Simulation summary

## YAG (Y3Al5O12) (space group Ia-3d), on the r2SCAN structure
evGW0 results
calculated Eg^dir: 7.74 eV
experiment: band gap 6.5 eV (garnet, 298 K)

## Ba4Ga4SnSe12 (space group P-42_1c), on the r2SCAN+rVV10 structure
B3LYP results
calculated Eg^dir: 2.72 eV
experiment: band gap 2.16 eV (tetragonal)

## CdSiP2 (space group I-42d), on the r2SCAN structure
r2SCAN0 results
calculated Eg^dir: 2.80 eV
experiment: smallest direct gap 2.65 eV (298 K)

## CdCl2 (space group R-3m), on the r2SCAN+rVV10 structure
G0W0 from PBE results
calculated Eg^dir: 5.73 eV
experiment: band gap 6.4 eV (single crystal, near-normal-incidence reflectance)

## Ba2YInTe5 (space group Cmc2_1), on the r2SCAN+rVV10 structure
G0W0 from r2SCAN results
calculated Eg^dir: 1.84 eV
experiment: band gap 1.36 eV (powder, diffuse reflectance)

## NaI (space group Fm-3m)
HSE06, corrected for spin-orbit coupling results
calculated Eg^dir: 4.29 eV
experiment: band gap 5.9 eV (rock salt, mostly low-temperature values)

## Nd2Te3 (space group Pnma), on the r2SCAN+rVV10 structure
G0W0 from r2SCAN results
remark: 4f levels left out
calculated Eg^dir: 0.71 eV
experiment: Nd2Te3 (Th3P4 type, I-43d): band gap 0.6 eV

## KNb3O8 (space group Cmcm), on the r2SCAN structure
HISS results
calculated Eg^dir: 5.06 eV

## Cs2Ag2TiS4 (space group P4_2/mcm)
LAK results
calculated Eg^dir: 2.22 eV

## Rb2CuCl4 (space group Cmce)
r2SCAN+D3 results
calculated Eg^dir: 1.19 eV

## K3Cu3Th2S7 (space group Cmcm)
BLYP results
calculated Eg^dir: 1.51 eV
experiment: optical gap 2.49 eV (at an unstated temperature, by optical spectroscopy)

## BGO (Bi4Ge3O12), on the r2SCAN structure
HISS results
calculated Eg^dir: 5.65 eV
experiment: band gap 4.1 eV (eulytite, 298 K, approximate)

## Rb4Ge(P2Se6)2 (space group Pca2_1)
B3LYP results
remark: it relaxed far from the starting structure
calculated Eg^dir: 2.75 eV

## Ge
HSEsol results
calculated Eg^dir: 0.91 eV

## α-Mg3Sb2
MS2 results
calculated Eg^dir: 1.43 eV

## Sm2Ti2O5S2 (space group I4/mmm), on the r2SCAN structure
r2SCANh results
remark: 4f levels left out
calculated Eg^dir: 1.84 eV
experiment: band gap 2.0 eV (approximate value)